Simulation summary

PtNi3Cu3Al [R3m, rhombohedral] | mBEEF | mean density of states in a window of roughly ±0.2 eV centred on E_F: 0.547 states/eV per atom
Ni2AgAl5 [Imm2, orthorhombic] | PBEsol | mean density of states in a window of roughly ±0.2 eV centred on E_F: 0.425 states/eV per atom
Ba2CoNiSb2 [P-6m2, hexagonal] | PBEsol | mean density of states in a window of roughly ±0.2 eV centred on E_F: 1.087 states/eV per atom | spin polarization P close to the Fermi level: -40.75 % | polycrystalline shear modulus in the Voigt-Reuss-Hill approximation: 23.35 GPa | Hill-averaged Young's modulus: 61.49 GPa | single-crystal elastic constant C11: 94.17 GPa | single-crystal elastic constant C12: 58.88 GPa
body-centered cubic tungsten | r2SCAN+SOC | mean density of states in a window of roughly ±0.2 eV centred on E_F: 0.356 states/eV per atom | Fermi-surface average of v_F: 8.086 10⁵ m/s
Zr6AlGaP [P-6] | r2SCAN+D3(BJ) | mean density of states in a window of roughly ±0.2 eV centred on E_F: 0.827 states/eV per atom
Cr3Si-type trimolybdenum silicide, uniaxially strained by -1.5% along [001] | optB88-vdW (remark: doubtful) | mean density of states in a window of roughly ±0.2 eV centred on E_F: 0.505 states/eV per atom
MnRh [Pm-3m, cubic] | PBEsol+SOC | mean density of states in a window of roughly ±0.2 eV centred on E_F: 0.797 states/eV per atom | largest single-site spin moment (m_max): 3.447 μB | maximum absolute local orbital moment: 0.025 μB; vs measured: MnRh (tetragonal CuAu (L1_0) type, P4/mmm): ordered moment 2.3 μB (for Mn, 77 K, neutron diffraction)
ordered CaAl1.5Ga2.5 [Amm2, orthorhombic], +3% equibiaxial strain in (010), other strain components zero | LDA | mean density of states in a window of roughly ±0.2 eV centred on E_F: 0.244 states/eV per atom
TiCo2Sn [P4/mmm], -0.5% biaxial strain in the (001) plane | mBEEF | mean density of states in a window of roughly ±0.2 eV centred on E_F: 0.226 states/eV per atom | Fermi-surface average of v_F: 5.275 10⁵ m/s | spin polarization P close to the Fermi level: 56.40 % | largest single-site spin moment (m_max): 1.288 μB; vs measured: unstrained TiCo2Sn (Fm-3m): ordered moment 1.03 μB (for Co, Moment per Co)
WPt5 [P4/mmm, tetragonal] | OFR2 | mean density of states in a window of roughly ±0.2 eV centred on E_F: 1.188 states/eV per atom
PbSn2ZnTe4 [P4mm, tetragonal], under 8 GPa pressure | r2SCAN | mean density of states in a window of roughly ±0.2 eV centred on E_F: 0.201 states/eV per atom
YWO4 [Cmmm] | PBEsol | mean density of states in a window of roughly ±0.2 eV centred on E_F: 0.430 states/eV per atom | polycrystalline shear modulus in the Voigt-Reuss-Hill approximation: 71.13 GPa | Hill-averaged Young's modulus: 190.1 GPa | Poisson's ratio (Voigt–Reuss–Hill average): 0.336 | polycrystalline longitudinal elastic wave velocity v_l: 6.308 km/s | transverse sound velocity v_t of the polycrystalline aggregate: 3.135 km/s
BaNi2Ga5 [Immm] | PBEsol | mean density of states in a window of roughly ±0.2 eV centred on E_F: 0.328 states/eV per atom
Ta2N [P-31m], +2.4% uniaxial strain along [1-100] | LDA | mean density of states in a window of roughly ±0.2 eV centred on E_F: 0.372 states/eV per atom
RhCo7 [Fm-3m] | PBEsol+SOC | mean density of states in a window of roughly ±0.2 eV centred on E_F: 1.272 states/eV per atom | largest single-site spin moment (m_max): 1.781 μB | maximum absolute local orbital moment: 0.078 μB
NbTa2Ge2Si4 [Fmm2, orthorhombic] | r2SCAN | mean density of states in a window of roughly ±0.2 eV centred on E_F: 0.282 states/eV per atom | polycrystalline shear modulus in the Voigt-Reuss-Hill approximation: 142.5 GPa | Hill-averaged Young's modulus: 336.8 GPa | Poisson's ratio (Voigt–Reuss–Hill average): 0.182 | polycrystalline longitudinal elastic wave velocity v_l: 6.487 km/s | transverse sound velocity v_t of the polycrystalline aggregate: 4.045 km/s